First-principles data

formula  space group  system  theory  remark  result  experiment
HfSiC$_2$  #187  -  r2SCAN+rVV10  -  average volume per atom 13 Å3/atom  -
WMoS4  -  sheet, +2% biaxial strain in its plane  r2SCAN meta-GGA  -  computed smallest valence-to-conduction band gap at the same k-point 1.610 eV  -
zincblende cadmium telluride  #216  +1.6% uniaxial strain along [001]  r2SCAN meta-GGA  without LO-TO splitting  ω$_{max}$(Γ) 136 1/cm  unstrained CdTe (F-43m): highest zone-centre phonon = 141 cm⁻¹ (Raman scattering)
hexagonal nickel nitride  -  -  PBE+rVV10L  -  density of states within about 0.2 eV of the Fermi energy 0.588 states/eV per atom  -
RuRh  #156  -  DFT (PBEsol)  -  ΔH$_f$ 0.0 eV atom⁻¹  -
rock-salt TiN  Fm-3m  at 12 GPa  GFN1-xTB (tight binding)  -  average volume per atom 9 Å3/atom  TiN (Fm-3m) at ambient pressure: volume = 9.51 Å³/atom (diffraction)
La2NF2Br  P-6m2  on the lattice of Y2NF2Br  DFT-LDA  -  mean distance to the closest neighbouring atom 2.344 angstrom; average distance from the La site to its first coordination shell 2.268 angstrom  -
Ge$_2$ScSbTe$_5$  #8  -  PET-OMat-S (machine-learned potential)  without LO-TO splitting  ω$_{max}$(Γ) 197 1/cm  -
Sn$_3$GeO$_8$  #12  +2% biaxial strain in the (001) plane  DFT (PBEsol)  -  hole effective mass (harmonic mean over directions) 1.723 m0; strain energy E$_s$ 7.361 meV per atom; average in-plane stress (tensile positive) 5.317 GPa  -
Ti$_4$CN$_3$  #65  +3.6% uniaxial strain along [001]  MACE-MPA-0 (machine-learned potential)  -  average volume per atom 10 Å3/atom  -
Si4GeSn3  Cmm2  +0.8% biaxial strain in the (001) plane  r2SCAN meta-GGA  -  density of states within about 0.2 eV of the Fermi energy 0.014 states/eV per atom; strain energy E$_s$ 1.158 meV per atom; average in-plane stress (tensile positive) 0.948 GPa  -
Co$_4$Cu$_3$  #156  +1.5% shear strain between [1-100] and [11-20]  DFT (PBEsol)  -  density of states within about 0.4 eV of the Fermi energy 0.802 states/eV per atom; spin polarization around the Fermi energy -49.16 %; largest local spin magnetic moment μ$_{spin}$ 1.642 μB; strain energy E$_s$ 0.505 meV per atom; shear stress 1.139 GPa  -
Fe$_2$NiCu  #8  -  DFT (PBEsol)  -  average volume per atom 11 Å3/atom  -
InGaTe$_2$  #160  -  SevenNet-l3i5+D3(BJ) (machine-learned potential)  -  average volume per atom 32 Å3/atom  -
CdSeMoO$_6$  #113  -  rev-vdW-DF2  -  crystallographic density D$_x$ 5.220 g/cm3; mean distance to the closest neighbouring atom 1.819 angstrom; a 5.219 angstrom; cell length c 8.956 angstrom; mean distance between the selenium site and the 4 closest atoms 1.920 angstrom  -
TaVO$_5$  #31  +3% biaxial strain in the (100) plane, other dimensions held  DFT (PBE)  -  mean distance to the closest neighbouring atom 1.788 angstrom; shortest Ta–X distance (X in the first shell) 1.811 angstrom; maximum distance from Ta to its first-shell neighbors 2.291 angstrom  -
MgCdGe$_2$O$_4$  #6  -  PBE0@PBE  -  computed energy band gap 3.6 eV  -
In4As3P  P-43m  +0.75% uniaxial strain along [001]  AM05  -  average volume per atom 28 Å3/atom  -
MoSe2  -  sheet, on the lattice of MoS2  DFT (PBEsol)  -  CBM depth below vacuum 3.8 eV  -
strontium digallide  #191  -  DFT (PBEsol)  -  density of states within about 0.2 eV of the Fermi energy 0.447 states/eV per atom; mean Fermi velocity ⟨v$_F$⟩ 5.551 10⁵ m/s  -
TiClF  #194  -  DFT (PBEsol)  -  magnetic moment per atom 0.3 μ_B/atom  -
Ge2BiSbTeSe4  Cm  -2.4% biaxial strain in the (100) plane  DFT (PBEsol)  doubtful  strain energy E$_s$ 11.69 meV per atom  -
SnSi$_{11}$  #156  -  DFT (PBEsol)  without LO-TO splitting  ω$_{max}$(Γ) 496 1/cm  -
Ga$_3$ScO$_6$  #146  -  revPBE  -  ΔH$_f$ -2.1 eV atom⁻¹  -